hexagonal RuCu intermetallic [No. 187] by PBEsol => density 10.78 g/cm³, average nearest-neighbor distance 2.606 Å, lattice constant a 2.606 Å, c lattice constant 4.309 Å, average nearest-neighbor distance at the 12-coordinate Ru site 2.617 Å
SrMnSi2 [I4/mmm], at 4 GPa by PBE => cell volume per atom 20.1 Å^3/atom
orthorhombic SrCuOS [No. 47], constrained to the CaCuOS lattice by LDA => average electron speed at the Fermi level 5.604 10⁵ m/s
hexagonal TlGaSeTe [No. 187] by r²SCAN+D3(BJ) => E_f -0.33 eV atom⁻¹
cubic nickel disilicide [No. 225] by LDA => cell volume per atom 12.7 Å^3/atom [expt.: volume = 13.17 Å³/atom (diffraction)]
LaYAl2O6 [P4/mmm], +1.6% uniaxial strain along [001], other dimensions held by PBEsol => E(ε) − E(0) 2.748 meV/atom, uniaxial normal stress (compression negative) 5.650 GPa
cubic NiW2 intermetallic [No. 225] by PBE => E_f 0.78 eV atom⁻¹
tetragonal indium gallium nitride InGa2N3 [No. 119], -2% (001) biaxial strain by GFN1-xTB (tight binding) (remark: without LO-TO splitting) => ω_max(Γ) 484 1/cm
CdBiS2Cl, sheet by PBEsol => average nearest-neighbor distance 2.502 Å, height difference Δz between the highest and lowest atoms 5.763 Å, lattice constant a 5.568 Å, unit cell dimension b 7.947 Å, mean first-shell distance at the S site 2.868 Å
B1 vanadium carbide, P = 6 GPa by MACE-MPA-0 (machine-learned potential) => cell volume per atom 8.8 Å^3/atom [expt.: VC (Fm-3m) at ambient pressure: volume = 9.14 Å³/atom (diffraction)]
Au [Im-3m] by PBE => average electron speed at the Fermi level 13.72 10⁵ m/s, stiffness matrix element C11 135.0 GPa, stiffness matrix element C12 146.6 GPa, stiffness matrix element C44 57.77 GPa
orthorhombic tungsten molybdenum oxide WMoO6 [No. 65] by PBEsol => cell volume per atom 15.0 Å^3/atom
rhombohedral hafnium zirconium nitride Hf2Zr3N5 [No. 166] by PW91 => theoretical electronic band gap 0.00 eV
tetragonal manganese iron gallium germanide Mn3Fe3GaGe [No. 99], +2.25% (001) biaxial strain by LDA => theoretical electronic band gap 0.00 eV
monoclinic gallium aluminum nitride Ga7AlN8 [No. 8], ε = -1.5% along [010], all other strain components zero by MACE-MPA-0+D3(BJ) (machine-learned potential) => E(ε) − E(0) 2.559 meV/atom, uniaxial normal stress (compression negative) -4.909 GPa
rutile titanium dioxide [No. 136] by r2SCAN => cell volume per atom 10.4 Å^3/atom [expt.: volume = 10.39 Å³/atom (300 K, diffraction)]
HfSi [Cmmm] by PBE (remark: without LO-TO splitting) => ω_max(Γ) 311 1/cm
rhombohedral yttrium orthoaluminate [No. 167] by optB88-vdW => energy relative to the Pm-3m phase -99.08 meV/atom
orthorhombic lithium bismuth niobium oxide Li2BiNbO6 [No. 38] by r²SCAN0 => theoretical smallest direct gap 2.985 eV
tetragonal barium hafnium lead oxide Ba2HfPbO6 [No. 123] by r2SCAN (remark: without LO-TO splitting) => ω_max(Γ) 699 1/cm
GaAl4Sb5 [Imm2], -1% uniaxial strain along [010] by PBEsol+D3(BJ) => theoretical electronic band gap 0.88 eV [expt.: Al0.8Ga0.2Sb (alloy, F-43m): band gap = 1.49 eV (300 K, cast ingot, p-type 8.6e17 to 2.8e18 cm-3, optical)]
Ag3Cu2Cl5 [C2/m], -1% biaxial strain in the (010) plane by PBEsol (remark: doubtful) => mean in-plane stress σ∥ (positive = tensile) -0.379 GPa
rhombohedral Li8GeO6 [No. 148] by revTPSS (remark: doubtful: it includes the strain energy of another functional's geometry) => E_f -1.93 eV atom⁻¹
trigonal copper gallium aluminum oxide Cu2GaAlO4 [No. 164], uniaxial strain ε = +1% along [11-20] by revTPSS => CBM effective mass 0.54 mₑ